DFT results

PBE gives BeCu2 (space group Fd-3m) a ΔE$_{f}$ of 0.4 eV atom⁻¹.
r²SCAN predicts that HfO$_{6}$Sr$_{2}$Zr (space group Pmm2, No. 25) (in the Sr$_{2}$HfTiO$_{6}$ lattice) has a CBM effective mass of 0.52 mₑ.
r²SCAN predicts that Ti (titanium) (space group P6/mmm, No. 191) has an average volume per atom of 17 Å3/atom. Experiment gives Ti (P63/mmc) a volume of 17.64 Å³/atom (diffraction).
LDA gives HfS$_{4}$Zr (space group P$\bar{3}$m1, No. 164) (at 1 GPa) an average volume per atom of 20 Å3/atom.
LDA gives AlMoNi$_{2}$ (space group Fm$\bar{3}$m, No. 225) a bulk elastic modulus of 232 GPa.
r2SCAN+D3(BJ) predicts that beta-tin (space group I4$_{1}$/amd, No. 141) (-0.5% equibiaxial strain in (110)) has a density of states within about 0.2 eV of the Fermi energy of 0.430 states/eV per atom and an average electron speed at the Fermi level of 13.60 10⁵ m/s.
PET-OMat-S (machine-learned potential) gives half-Heusler ErNiSb (space group F-43m) (-2.25% biaxial strain in the (001) plane) an average volume per atom of 20 Å3/atom. Measurements on unstrained ErNiSb (F-43m) find a volume of 20.55 Å³/atom (diffraction).
PBE gives Al$_{5}$GaN$_{6}$ (space group P31m, No. 157) (+2% equibiaxial strain in (11$\bar{2}$0)) (remark: without LO-TO splitting) an ω$_{max}$(Γ) of 685 cm^-1.
r2SCAN+rVV10 gives NaSb (space group P21/c) (-1.6% biaxial strain in the (100) plane) a CBM effective mass of 0.28 mₑ.
optB88-vdW predicts that S$_{4}$TaW (space group P$\bar{6}$m2, No. 187) (+1% biaxial strain parallel to (0001), zero out-of-plane strain) has a density of states within about 0.2 eV of the Fermi energy of 0.409 states/eV per atom, an elastic strain energy of 3.193 meV/atom and a mean in-plane stress (negative in compression) of 2.656 GPa.
SevenNet-l3i5 (machine-learned potential) gives PbCaSn2O6 (space group P4/mmm) a ΔE$_{f}$ of -1.7 eV atom⁻¹.
PBE gives berlinite aluminum phosphate (space group P3$_{1}$21, No. 152) (+2% biaxial strain parallel to (0001), zero out-of-plane strain) a computed band-gap energy of 5.4 eV. In experiments on unstrained AlPO4 (phase not stated), the optical gap is 8.1 eV.
rSCAN gives CdMoS$_{6}$Sr$_{2}$ (space group I4/m, No. 87) a density of states within about 0.2 eV of the Fermi energy of 0.531 states/eV per atom, a spin polarisation near the Fermi level of 77.24 % and a maximum local spin moment of 0.927 μB.
PBE gives baddeleyite-type TiO2 (space group P21/c) an average volume per atom of 10 Å3/atom. In experiments on TiO2 (P21/c), the volume is 8.68 Å³/atom (diffraction).
PBEsol gives LiAsO$_{3}$ (lithium metaarsenate) (space group R$\bar{3}$c, No. 167) (remark: doubtful) a reciprocal of the direction-averaged inverse hole effective mass of 1.356 mₑ.
vdW-DF-C09 predicts that Cd$_{3}$O$_{8}$Sn$_{5}$ (space group Fmm2, No. 42) has an average volume per atom of 17 Å3/atom.
PBE gives CoFe$_{2}$MnNi$_{2}$ (space group P2/m, No. 10) (uniaxial strain ∥ [010]: +0.8%) a density of states within about 0.2 eV of the Fermi energy of 0.705 states/eV per atom, a spin polarisation near the Fermi level of -44.61 %, a maximum local spin moment of 3.206 μB, an elastic strain energy of 0.319 meV/atom and an axial stress under uniaxial loading (tensile positive) of 1.095 GPa.
HSE06@PBE gives Ta$_{2}$O$_{5}$ (tantalum pentoxide) (space group Cmmm, No. 65) (+3% equibiaxial strain in (001)) a computed band-gap energy of 3.9 eV. In the lab, unstrained Ta2O5 (Amm2) shows a band gap of 4.0 eV (powder, diffuse reflectance).
PBEsol gives Fe (space group Im-3m) (no spin) a density of states within about 0.4 eV of the Fermi energy of 2.801 states/eV per atom.
HSE06 gives WMoO6 (space group P4/nmm) a computed band-gap energy of 1.2 eV.
PBE gives Al$_{2}$PSb (space group R3m, No. 160) (+2% equibiaxial strain in (0001)) an average volume per atom of 26 Å3/atom.
PBE+U predicts that Cs$_{2}$Ge$_{2}$Mn$_{2}$O$_{7}$ (space group P$\bar{3}$1m, No. 162) has a unit-cell edge length a of 5.597 Å and a lattice constant c of 7.144 Å.
PBE gives LaAlO$_{3}$ (lanthanum aluminate) (space group P3m1, No. 156) an average volume per atom of 14 Å3/atom. As measured, LaAlO3 (Pm-3m) has a volume of 11.11 Å³/atom (diffraction).
PBEsol predicts that LaSb2FeO6 (space group R3) has a reciprocal of the direction-averaged inverse hole effective mass of 2.910 mₑ and a maximum local spin moment of 3.914 μB.